CuHg₂BSe₄ [I4̄, no. 82] | r2SCAN+rVV10 | ρ_calc: 7.44 g/cc | energy above the convex hull of competing phases: 38 meV atom⁻¹ | E_coh per atom: 3.04 eV per atom
LiAlMo₂O₈ (001) surface [P1̄, no. 2], against: CdTe | r2SCAN+rVV10 (remark: about 1.6 eV more on a face of like energy) | ionization potential (semilocal DFT): 7.77 eV | electron affinity (semilocal DFT): 3.84 eV
MnFeCo2P2 [Pmc21], (010) surface | r²SCAN | γ_surf: 1.99 J/m2
Ba2Zn3Si [Fmmm] | r²SCAN | E_f: -0.32 eV per atom
cubic SrGeO₃ | r2SCANh | theoretical direct gap Eg^dir: 2.72 eV | ρ_calc: 6.35 g/cc | energy above the convex hull of competing phases: 81 meV atom⁻¹; vs measured: smallest direct gap 3.5 eV (cubic perovskite); SrGeO3 (triclinic, P-1): density 4.47 g/cm³ (direct density measurement)
B2 RhGa [Pm-3m], (110) surface | r²SCAN | r²SCAN adsorption energy E_ads of molecularly adsorbed CO₂: -0.09 eV
W₂CoB₂ (112) surface [Immm, no. 71] | RPBE | DFT-RPBE adsorption energy E_ads of H: -0.62 eV
Mg₃NiO₄ [Pm3̄m, no. 221] | r2SCAN+U | K0: 175 GPa
CoTeO₃ [Pnma, no. 62] | r2SCAN+U | net spin moment: 0.00 Bohr magnetons per atom
Nd₂PdSb₄ [P4̄m2, no. 115] | r2SCAN+rVV10 (remark: 4f moments left out) | net spin moment: 0.00 Bohr magnetons per atom
CaFe2O4-type BaGd₂O₄ | r²SCAN | maximum on-site magnetic moment: 6.85 μB | saturation magnetization: 0.00 T | lowest energy among non-FM spin configurations, referenced to FM: -3 meV per magnetic atom
Zr12Nb4C16N [R3m], no spin | r²SCAN | ρ_calc: 6.78 g/cc | E_coh per atom: 7.45 eV per atom | electronic DOS g(EF): 0.203 per eV per atom
MgSc₂O₄ [Fd3̄m, no. 227], treated as non-magnetic | r2SCAN+U+rVV10 | theoretical direct gap Eg^dir: 4.45 eV
LiZnGe [P6̄m2, no. 187] | r2SCAN+rVV10 | net spin moment: 0.00 Bohr magnetons per atom
wurtzite AlN [P63mc], Mn on Al's site | r2SCAN, against HSE06's band edges | depth of the donor charge transition level from the CBM: 3.76 eV | acceptor level above the VBM: 2.71 eV | deepest defect transition level, from the nearer of the VBM and CBM: 2.71 eV
scheelite-type YVO4 [I41/a] | B3LYP | theoretical direct gap Eg^dir: 4.72 eV | ρ_calc: 4.67 g/cc | energy above the convex hull of competing phases: 57 meV atom⁻¹; vs measured: YVO4 (I41/amd): band gap 3.8 eV, density 4.22 g/cm³ (298 K)